Simulation summary

In the lab, C16H6S6 (C2/c) at ambient pressure shows a volume of 12.73 Å³/atom (160 K, diffraction). r2SCAN+D3(BJ)-ATM gives C16H6S6 in C2/c (under an applied pressure of 6 GPa) a volume of 10 A^3/atom. DFT-PBEsol gives AlGaLaZn2 in Imm2 (+1% biaxial strain parallel to (001)) a N(E) within ~0.2 eV of E_F of 0.297 states/eV per atom, a strain energy E_s of 1.118 meV/atom and an average in-plane stress (tensile positive) of 1.046 GPa. DFT-PBEsol gives Ag4F3H in Pm-3m a formation energy per atom of -0.5 eV atom⁻¹. DFT-PBEsol gives N2Sc4Te3 in Pnma a calculated minimum direct energy gap of 0.957 eV. DFT (LDA) gives carbon ditelluride in Cmce (under an applied pressure of 2 GPa) a volume of 25 A^3/atom. PET-MAD-S 1.6 (machine-learned potential) predicts that Ni2AgSn6 in C2/m (+0.75% biaxial strain in the (001) plane) has a strain energy E_s of 0.523 meV/atom and an average in-plane stress (tensile positive) of 0.517 GPa. DFT-r2SCAN gives Al4Cu2MoNb in P-4m2 a N(E) within ~0.4 eV of E_F of 0.597 states/eV per atom. PBEsol+SOC gives Au9Co2Mn in P4/mmm a N(E) within ~0.4 eV of E_F of 1.062 states/eV per atom, a maximum atom-resolved spin moment of 4.029 μB and a maximum absolute local orbital moment of 0.088 μB.